Rb2PbCdCl6 in P4/mmm, at 4.5 GPa by PBEsol => relative volume change -11.36 %
Si7Ge in P-43m by r²SCAN => bulk elastic modulus 94 GPa
TaVO5 in Cmcm by r²SCAN (remark: doubtful) => orientationally averaged effective hole mass (harmonic average) 2.437 m0
Cd4S3Se in P3m1, (0001) in-plane biaxial strain of -1.5% by PBE => ε_⊥ (normal to the (0001) plane) 1.296 %
Cu2MnGaSe4 in I-4, under uniaxial strain of -0.5% in the [001] direction by MACE-MPA-0 (machine-learned potential) => volume per atom 22.8 A^3/atom
MoReSe4 in P-6m2 by LDA => DOS within ~0.2 eV of E_F 0.558 states/eV per atom
ZrTi3Si2Ge2 in Pm by revPBE => DOS within ~0.2 eV of E_F 0.319 states/eV per atom
NbMoO4 in Pmn2_1 by r²SCAN => volume per atom 11.4 A^3/atom
MnFe2PdB2 in Cmm2 by SevenNet-l3i5 (machine-learned potential) (remark: without LO-TO splitting) => top zone-centre optical mode 551 cm⁻¹
BaCa2Sn3O9 in P4/mmm, in the BaSr2Sn3O9 lattice by LDA => calculated band gap 1.30 eV
lithium in Im-3m by PBEsol => volume per atom 20.1 A^3/atom; vs experiment: volume = 21.61 Å³/atom (293 K, diffraction)
BaPbHf2O6 in Pmm2, +2.4% axial strain along [001] at fixed cross-section by SCAN (remark: doubtful) => orientationally averaged effective hole mass (harmonic average) 1.808 m0
Ge5SiN8 in Pm, under uniaxial strain of -1% in the [001] direction by MACE-MPA-0 (machine-learned potential) => strain-induced change in total energy 0.598 meV/atom, uniaxial stress (tension positive) -1.601 GPa
Rh2O3(II)-type indium oxide by optB88-vdW (remark: doubtful: it includes the strain energy of another functional's geometry) => formation energy -1.78 eV atom⁻¹; vs experiment: In2O3 (Ia-3): formation enthalpy = -930.9 kJ/mol, or -1.93 eV/atom (298 K)
SrMg2CO in P3m1, (10-10) in-plane biaxial strain of -2.4% by PBE+D3 => lowest Γ-point phonon frequency excluding acoustic modes (imaginary reported as negative) 134.3 cm⁻¹
potassium magnesium hydride in Pm-3m, (001) in-plane biaxial strain of +1.5% by SevenNet-l3i5 (machine-learned potential) => volume per atom 13.3 A^3/atom; vs experiment: unstrained KMgH3 (Pm-3m): volume = 13.04 Å³/atom (diffraction)
Ga4Al2PAs5 in P3m1 by GFN1-xTB (tight binding) => G_VRH 30.02 GPa, isotropic Young's modulus in the Voigt–Reuss–Hill (VRH) scheme 77.37 GPa, elastic stiffness constant C11 108.3 GPa, elastic stiffness constant C12 45.87 GPa, elastic stiffness constant C13 29.69 GPa, elastic stiffness constant C33 121.7 GPa
3C-barium ruthenate, in the SrRuO3 lattice by PBEsol => DOS within ~0.2 eV of E_F 0.699 states/eV per atom, spin polarization near the Fermi level 2.30 %, maximum spin magnetic moment on a single atom 0.678 μB
Mg2TiGeO6 in R3, +3.6% biaxial strain parallel to (0001), zero out-of-plane strain by rigid-ion Morse (force field) => strain-induced change in total energy 36.93 meV/atom, mean biaxial stress (tension positive) 14.84 GPa
In2Al3BN6 in P3m1 by r²SCAN => volume per atom 11.3 A^3/atom
B20 manganese monosilicide, under uniaxial strain of +1% in the [110] direction by PBE => volume per atom 11.7 A^3/atom; vs experiment: unstrained MnSi (P213): volume = 11.82 Å³/atom (diffraction)
lead zirconate in P4mm, (001) in-plane biaxial strain of -1.5% by LDA => strain-induced change in total energy 4.602 meV/atom, mean biaxial stress (tension positive) -3.496 GPa
TaNbVC2 in R3m by PBE => formation energy -0.56 eV atom⁻¹
sphalerite-type cadmium selenide by PBE+D3(BJ) => signed birefringence (n_ε − n_ω) 0.000; vs experiment: CdSe (P63mc): size of the birefringence = 0.0195 (single crystal, at 2600 nm)
SnGe3O8 in P2, under uniaxial strain of -1% in the [001] direction by PBEsol => strain-induced change in total energy 1.022 meV/atom, uniaxial stress (tension positive) -3.048 GPa
HfZrN2 in P4/mmm by PBE => bulk elastic modulus 260 GPa
TiSnSe4 in P3m1, ordering with P3m1 symmetry, 50% of pairs unlike by MACE-MPA-0 (machine-learned potential) (remark: doubtful: it includes the strain energy of another functional's geometry) => total energy with respect to the P3m1 configuration with 0% unlike-atom pairs 5.711 meV/atom
Ga4Te3Se in P3m1 by PET-OMat-S+D3(BJ) (machine-learned potential) => G_VRH 15.18 GPa, isotropic Young's modulus in the Voigt–Reuss–Hill (VRH) scheme 37.59 GPa, elastic stiffness constant C11 75.30 GPa, elastic stiffness constant C12 20.91 GPa, elastic stiffness constant C13 11.70 GPa, elastic stiffness constant C33 20.84 GPa
TiCr3O6 in R3, +1.5% [1-100]/[0001] shear strain by PET-OMat-S (machine-learned potential) => strain-induced change in total energy 0.695 meV/atom, shearing stress 1.444 GPa
NiHf2O5 in Cmcm by PBE+U => volume per atom 13.4 A^3/atom
AlGa3O6 in R3, -1.6% biaxial strain in the (10-10) plane by PBEsol => effective mass of electrons 0.28 m0
PbSb2Te4 in I-4m2 by PET-OMat-S (machine-learned potential) (remark: without LO-TO splitting) => top zone-centre optical mode 115 cm⁻¹